Simulation summary

formula, space group, case, experiment, functional, remark, result
Sc2Cu6Ge, C2/m, -, -, SevenNet-0 (machine-learned potential), doubtful: it relaxed to a cell whose proportions differ from the given one's by over 8%, average volume per atom 14.6 Å³/atom
ZrNb9, P4/mmm, -, -, r2SCAN meta-GGA, -, calculated density 8.338 g/cm3; average nearest-neighbor distance ⟨d_NN⟩ 2.858 Å; length of lattice vector a 3.320 Å; c 16.75 Å; average nearest-neighbor distance at the 8-coordinate Zr site 3.015 Å
In3VO7, R3m, -, -, r2SCAN50, -, computed minimum vertical band gap 7.708 eV
LaAlSe2, Cm, at 1.5 GPa, -, r2SCAN0, -, strong-absorption onset (α = 10 μm⁻¹) 2.507 eV; spectral reflectance at 589 nm 32.51 %; RI at 589 nm 3.650; imaginary part of the refractive index at 589 nm 0.100; RI at 193 nm 2.668; imaginary part of the refractive index at 193 nm 2.091
ScHfAl4, F-43m, -, -, AM05, -, enthalpy of formation -0.47 eV atom⁻¹
CrFe5Tl2, I4/mmm, -, -, rVV10, doubtful: it includes the strain energy of another functional's geometry, enthalpy of formation 0.47 eV atom⁻¹
Ti3Co2Ni, C2/c, -2.25% [001] uniaxial strain, -, r2SCAN meta-GGA, -, length of lattice vector a 4.949 Å; lattice parameter b 13.67 Å; c 4.836 Å; calculated density 6.748 g/cm3; average nearest-neighbor distance ⟨d_NN⟩ 2.437 Å; distance from nickel to the closest atom in its first coordination shell 2.423 Å
V5MoC4, P4/m, -, -, DFT (PBEsol), -, lowest zone-center optical phonon frequency (negative if imaginary) 176.5 cm^-1
C8H6I4, P-1, at 4.5 GPa, -, DD-r2SCANH, -, computed bandgap energy 3.31 eV
Na2CrO4 (sodium chromate), R-3, +1% biaxial strain parallel to (0001), "unstrained Na2CrO4 (Cmcm): refractive index = 1.788 (powder, at 589 nm, greatest principal value, grain immersion in white light)", r2SCAN meta-GGA, -, "lowest zone-center optical phonon frequency (negative if imaginary) 35.78 cm^-1; relative permittivity ε_r (electronic contribution, averaged over directions) 2.534; isotropically averaged refractive index n(λ → ∞) 1.592; signed birefringence (n_ε − n_ω) 0.002"
orthorhombic TaNi3, -, "+2% [100] uniaxial strain, lateral dimensions fixed", -, r2SCAN meta-GGA, -, average nearest-neighbor distance ⟨d_NN⟩ 2.509 Å; distance from nickel to the closest atom in its first coordination shell 2.500 Å; maximum first-shell bond length around nickel 2.669 Å
Cd3Hg2S4Se, I-4m2, -, -, Stillinger-Weber (force field), -, compression modulus 60 GPa
Cd4HgO5, I4/m, -, -, MACE-MPA-0 (machine-learned potential), -, "Hill-averaged shear modulus G_H 32.72 GPa; VRH Young's modulus 89.91 GPa; Hill-averaged Poisson ratio 0.374; speed of sound (longitudinal, polycrystalline) 4.324 km/s; S-wave velocity of the polycrystalline material 1.940 km/s; Debye temperature derived from elastic moduli 270.6 K"
TaTiW2, Fm-3m, -, -, vdW-DF2, -, compression modulus 196 GPa
C12H12Br2Cl2CuN2, P-1, +1.5% biaxial strain parallel to (001), -, HSE06+D3, -, computed bandgap energy 2.90 eV
Zr2WS2Se4, P3m1, -, -, r2SCAN+rVV10, -, calculated density 6.014 g/cm3; average nearest-neighbor distance ⟨d_NN⟩ 2.586 Å; length of lattice vector a 3.619 Å; c 18.17 Å; average nearest-neighbor distance at the 6-coordinate W site 2.536 Å
W3Se4, P63/m, -, -, PET-OMat-S (machine-learned potential), -, average volume per atom 21.0 Å³/atom
MgCu2SiSe4, Pmn21, -0.5% [010] uniaxial strain, -, CHGNet 0.3.0 (machine-learned potential), -, strain energy per atom 0.070 meV/atom; uniaxial tensile stress (negative in compression) -0.157 GPa
TiPtSe4, P-3m1, -, -, GFN1-xTB (tight binding), doubtful: it relaxed to a cell whose proportions differ from the given one's by over 8%, lowest zone-center optical phonon frequency (negative if imaginary) -84.92 cm^-1
KBiSSe, R3m, "R3m-ordered, unlike-pair fraction 50%", -, PET-OMAD-S+D3(BJ) (machine-learned potential), -, Hill-averaged shear modulus G_H 24.29 GPa; VRH Young's modulus 60.99 GPa; elastic modulus C11 77.68 GPa; elastic modulus C12 21.75 GPa; elastic modulus C13 28.63 GPa; elastic modulus C33 61.39 GPa
Ti2WC2, P4/mbm, -, -, DFT (PBEsol), -, "elastic modulus C33 520.7 GPa; elastic modulus C44 210.5 GPa; Hill-averaged Poisson ratio 0.215; speed of sound (longitudinal, polycrystalline) 7.602 km/s; S-wave velocity of the polycrystalline material 4.579 km/s; Debye temperature derived from elastic moduli 691.9 K"
GdAgOTe, P4/nmm, -, -, MACE-MPA-0 (machine-learned potential), without LO-TO splitting, highest Γ-point phonon frequency 430 cm^-1
SrMgSn2O6, R3, -, -, vdW-DF-cx, -, m_e* 0.31 mₑ
Ba4Mg4AsP3O2, Amm2, -1.5% biaxial strain in the (010) plane, -, HSE06 hybrid DFT, -, computed minimum vertical band gap 0.939 eV; strain energy per atom 4.577 meV/atom; half-trace of the in-plane stress tensor (compression negative) -2.041 GPa